crystal & symmetry & case & theory & ionization potential (same functional as the slab calculation) [eV] & electron affinity (EA) from the exchange-correlation functional used for the slab [eV] & lab value \\
\hline
K3Ag3Bi2 & R-3m & (0001) surface & r2SCAN+rVV10 & 3.12 & 1.89 & - \\
HgCd2Cl6 & C2/m & (001) surface, against: Si & r2SCAN+rVV10 & 7.98 & 4.91 & - \\
cadmium(II) chloride (CdCl$_{2}$) & R$\bar{3}$m, rhombohedral & (0001) slab, against: Si & r2SCAN+rVV10 & 8.26 & 4.14 & - \\
Tl2SnCl4F2 & C2/m & (011) surface, against: GaAs & r2SCAN+rVV10 & 7.17 & 3.86 & - \\
wurtzite GaN & P63mc & (10-10) surface & r²SCAN & 5.97 & 3.61 & electron affinity 4.06 eV ((10-10) face, scanning tunnelling spectroscopy in vacuum); GaN (P63mc): ionisation energy 7.5 eV (p-type; sum of electron affinity and band gap) \\
ScGa$_{3}$P$_{4}$(110) & I$\bar{4}$2m, tetragonal & - & r2SCAN+rVV10 & 5.67 & 4.11 & - \\
aluminum antimonate (AlSbO$_{4}$) & R32, rhombohedral & (01$\bar{1}$2) slab & r2SCAN+rVV10 & 8.85 & 6.31 & - \\
Th$_{3}$O$_{4}$NF(100) & Imm2, orthorhombic & - & r²SCAN & 4.09 & 0.33 & - \\
rocksalt barium telluride(111) & - & - & r2SCAN+rVV10 & 2.63 & 0.72 & BaTe (cubic, Fm-3m): ionisation energy 4.8 eV (298 K, photoelectric threshold), electron affinity 1.43 eV (298 K) \\
monoclinic gallium(III) oxide(100) & - & against: GaAs & r2SCAN+rVV10 & 7.31 & 4.27 & electron affinity 4 eV (single crystal, (100) face, photoemission spectroscopy) \\
CaBiO$_{2}$Cl(001) & P2$_{1}$/m, monoclinic & - & r2SCAN+rVV10 & 6.63 & 2.71 & - \\
NaBaBi & P-62m & (10-10) surface & r2SCAN+rVV10 & 2.74 & 1.86 & - \\
GaAlPSe(0001) & R$\bar{3}$m, rhombohedral & - & r2SCAN+rVV10 & 4.77 & 3.53 & - \\
B3 aluminum antimonide(110) & - & - & r2SCAN+rVV10 & 5.06 & 3.63 & ionisation energy 5.22 eV (single crystal, (110) face, 2e+17 carriers per cm³, 300 K, p-type, photoemission threshold), electron affinity 3.65 eV (single crystal, (110) face, photoelectric threshold minus gap) \\
YBi$_{2}$O$_{4}$I(100) & P4/mmm, tetragonal & against: water & r2SCAN+rVV10 & 5.24 & 3.35 & - \\
cubic gallium(III) phosphide(110) & - & - & r2SCAN+rVV10 & 5.54 & 3.73 & ionisation energy 6.01 eV ((110) face), electron affinity 3.45 eV (single crystal, (110) face, cleaved surface, approximate preliminary value, photoemission) \\
ilmenite magnesium metatitanate(10$\bar{1}$4) & - & against: Si & r2SCAN+rVV10 & 7.68 & 3.62 & - \\
thorium nitride fluoride (ThNF) & R$\bar{3}$m, rhombohedral & (0001) slab & r2SCAN+rVV10 & 4.23 & 1.68 & - \\